First-principles data

A (001) film of NiGaO<sub>3</sub> (film thickness ca. 9 Å, {0001} surface in the underlying hexagonal setting, Sc substitution at the outermost Ga positions) was studied in DFT-PBEsol, where its largest local magnetic moment (spin contribution) equals 1.253 μ_B.
Within optPBE-vdW, rhombohedral Sc<sub>2</sub>VAlO<sub>6</sub> (R3) is found to have a largest local magnetic moment (spin contribution) of 1.743 μ_B.
perovskite potassium nickel trifluoride (Pm-3m) was studied in DFT-PBEsol, where its largest local magnetic moment (spin contribution) equals 1.478 μ_B. Measurements on it find an ordered moment of 2.2 μB (cubic, for Ni, 4.2 K).
Within SOGGA, FeSO4 (Pnma) is found to have a largest local magnetic moment (spin contribution) of 3.605 μ_B. As measured, FeSO4 (orthorhombic, Cmcm) has an ordered moment of 4.1 μB (for Fe, 4.2 K).
rhombohedral HgRhF<sub>6</sub> (R-3) was studied in HLE16, where its largest local magnetic moment (spin contribution) equals 0.739 μ_B.
A neutral interstitial hydrogen atom in orthorhombic Fe<sub>3</sub>Co<sub>7</sub>Pd<sub>2</sub> (Pmmm) (36-atom simulation cell) was studied in DFT-PBEsol (remark: doubtful: two programs disagree under PBEsol), where its largest local magnetic moment (spin contribution) equals 2.754 μ_B.
Within DFT-PBEsol, the (11-20) facet of rhombohedral chromium gallium carbide (Cr<sub>2</sub>GaC) (R3m) (8.5 Å thick) (remark: doubtful: differences from other cells or methods may come from unequal k-meshes, smearings or other settings) is found to have a largest local magnetic moment (spin contribution) of 1.892 μ_B.
rhombohedral RuCu<sub>3</sub>O<sub>6</sub> (R-3) was studied in DFT-r2SCAN, where its largest local magnetic moment (spin contribution) equals 1.344 μ_B.
Within DFT-HSE06, tetragonal Ba<sub>2</sub>IrCuO<sub>6</sub> (I4/m) (remark: doubtful) is found to have a largest local magnetic moment (spin contribution) of 1.539 μ_B.
The (010) facet of monoclinic BaCuCrTe<sub>3</sub> (P2<sub>1</sub>/m) (8.4 Å thick) was studied in DFT-PBEsol, where its largest local magnetic moment (spin contribution) equals 3.123 μ_B.
A substitutional niobium impurity at the barium site (site 1 of 3) in hexagonal perovskite Ba<sub>5</sub>Ta<sub>4</sub>O<sub>15</sub> (1 out of 5) was studied in DFT-PBEsol (remark: doubtful), where its largest local magnetic moment (spin contribution) equals 0.432 μ_B.
Within DFT-PBEsol, a neutral missing oxygen atom (3-fold site) in monoclinic NiVO<sub>4</sub> (C2/c) (36-atom simulation cell) is found to have a largest local magnetic moment (spin contribution) of 1.115 μ_B.
Within EV93, Na2ScCrO4 (P2/m) is found to have a largest local magnetic moment (spin contribution) of 2.831 μ_B.
Within DFT-PBEsol, a neutral interstitial hydrogen atom in hexagonal Y<sub>2</sub>Fe<sub>3</sub>Al (P6<sub>3</sub>/mmc) (36-atom simulation cell) (remark: doubtful) is found to have a largest local magnetic moment (spin contribution) of 1.632 μ_B.
A substitutional molybdenum impurity at the gallium site in α-silver gallium oxide (R-3m) (1 out of 7) was studied in DFT-PBEsol (remark: doubtful: two programs disagree under PBEsol), where its largest local magnetic moment (spin contribution) equals 2.223 μ_B.
Within MS1, the (100) facet of monoclinic RbMgMnCl<sub>6</sub> (C2) (13.0 Å thick) is found to have a largest local magnetic moment (spin contribution) of 3.779 μ_B.
elpasolite K<sub>2</sub>NaCrF<sub>6</sub> was studied in HISS, where its largest local magnetic moment (spin contribution) equals 2.583 μ_B.
A substitutional vanadium impurity at the tungsten site in cubic double perovskite barium zinc tungstate (1 out of 4) was studied in DFT-PBEsol, where its largest local magnetic moment (spin contribution) equals 0.092 μ_B.
Within PBEsol+D3, orthorhombic Bi<sub>6</sub>Sb<sub>6</sub>O<sub>6</sub>AsS<sub>11</sub> (Cmm2) (remark: doubtful) is found to have a largest local magnetic moment (spin contribution) of 0.000 μ_B.
Within DFT (LDA), rhombohedral chromium trichloride is found to have a largest local magnetic moment (spin contribution) of 2.693 μ_B, a spin-orbit-induced magnetic anisotropy energy (positive for an easy axis) of 0.009 meV per atom, a volumetric magnetocrystalline anisotropy K<sub>mc</sub> (positive for easy axis, negative for easy plane) of 0.065 MJ/m³ and a M<sub>orb</sub> for the most magnetic atomic species of -0.029 μ_B. In experiments on it, the ordered moment is 2.86 μB (for Cr, at 5.5 K, by neutron diffraction, on a single crystal).
A (100) film of La<sub>3</sub>GeN (~10 Å thick, indexed on the ordered crystal's axes, outermost La replaced by Gd) was studied in HSE12s, where its largest local magnetic moment (spin contribution) equals 6.924 μ_B.
tetragonal NdTeCl (P4/nmm) was studied in DFT-HSE06, where its largest local magnetic moment (spin contribution) equals 2.864 μ_B.
The (001) facet of trirutile Cr<sub>2</sub>TeO<sub>6</sub> (4.6 Å thick) was studied in DFT-r2SCAN, where its largest local magnetic moment (spin contribution) equals 2.466 μ_B.
Within r²SCAN+rVV10, a neutral missing fluorine atom (site 1 of 4) in monoclinic Ge<sub>2</sub>OF<sub>4</sub> (Cc) (28-atom simulation cell) (remark: doubtful: the result may have an error that comes from the set-up or the analysis) is found to have a largest local magnetic moment (spin contribution) of 0.144 μ_B.